DFT results

At the r2SCAN level, AuPdSb in F-43m, #216 shows a cell volume per atom of 21.3 Å³/atom.
According to GFN1-xTB (tight binding), Sn2SiGe4C in Cm, #8 has a cell volume per atom of 21.2 Å³/atom.
According to AM05, Ga4NP2As in P-4m2, #115 has a cell volume per atom of 18.2 Å³/atom.
According to HSE06, BaAuZn2 in R-3m, #166 has a cell volume per atom of 25.8 Å³/atom.
According to r2SCAN, CsRb2Au3P2 in R-3m, #166 has a cell volume per atom of 30.1 Å³/atom.
According to Tersoff (force field), SiGe in P-3m1 (-1.5% biaxial strain in the (0001) plane) has a cell volume per atom of 20.8 Å³/atom.
At the SOGGA level, MgSe in I-4m2, #119 shows a cell volume per atom of 26.0 Å³/atom.
According to PET-OMat-S (machine-learned potential), CuGaC4N4 in P-43m (+0.75% uniaxial strain along [111]) has a cell volume per atom of 20.2 Å³/atom.
At the optPBE-vdW level, PbZnS2 in Pmn21, #31 shows a cell volume per atom of 25.7 Å³/atom.
According to PBEsol, Ga5N2As3 in R3m, #160 (under an applied pressure of 6 GPa) has a cell volume per atom of 16.8 Å³/atom.
According to HSE06, SnSi3Ge4 in Pm has a cell volume per atom of 23.1 Å³/atom.
According to EAM (force field), TaMo5 in P2/m has a cell volume per atom of 15.9 Å³/atom.
At the vdW-DF-cx level, Zr6CuIn in Pm-3, #200 shows a cell volume per atom of 20.7 Å³/atom.
At the PET-MAD-S 1.6+D3(BJ) (machine-learned potential) level, In4Se3S in R3m (at 2 GPa) shows a cell volume per atom of 26.9 Å³/atom.
According to MACE-MPA-0 (machine-learned potential), Rb2LiBi in Cmcm, #63 has a cell volume per atom of 41.9 Å³/atom.
According to HSE06+D3(BJ), ordered InSbS1.5Se1.5 in R3m, #160 (+2% (0001) biaxial strain) has a cell volume per atom of 24.0 Å³/atom.
According to PBEsol, AgCu5 in R32, #155 has a cell volume per atom of 12.3 Å³/atom.
At the HSE06 level, Cu2O in Pn-3m, #224 shows a cell volume per atom of 13.1 Å³/atom. Experimentally, it has a volume of 12.97 Å³/atom (diffraction).
According to BEEF-vdW, ordered ZrS0.25Se1.75 in P3m1, #156 has a cell volume per atom of 27.6 Å³/atom.
At the r2SCAN level, ordered Mg0.5Cd0.5S0.25Se0.75 in P3m1, #156 (+2% (11-20) biaxial strain) shows a cell volume per atom of 27.2 Å³/atom.
According to PBEsol, TaRu3 in Pm-3m, #221 has a cell volume per atom of 14.3 Å³/atom.
At the HISS level, PbMgSnSe3 in Imm2, #44 shows a cell volume per atom of 25.8 Å³/atom.
According to PET-OMAD-S (machine-learned potential), MgHg2Se3 in Cmc21 has a cell volume per atom of 27.8 Å³/atom.
According to r2SCAN, Hf2Ge in I4/mcm, #140 (-1% (001) biaxial strain) has a cell volume per atom of 18.9 Å³/atom.